DFT results

Calculations on orthorhombic Ti₃NbC₂N₂ (space group Pmm2, #25) with PBEsol+SOC yield a calculated electronic band gap of 0.0 eV.
Calculations on hexagonal CdTe ([11-20]–[1-100] shear strain: +1.5%) with DFT (PBEsol) yield a calculated electronic band gap of 0.7 eV. When CdTe (wurtzite, P63mc) is measured, the band gap is 1.53 eV (nanostructure, micro-photoluminescence).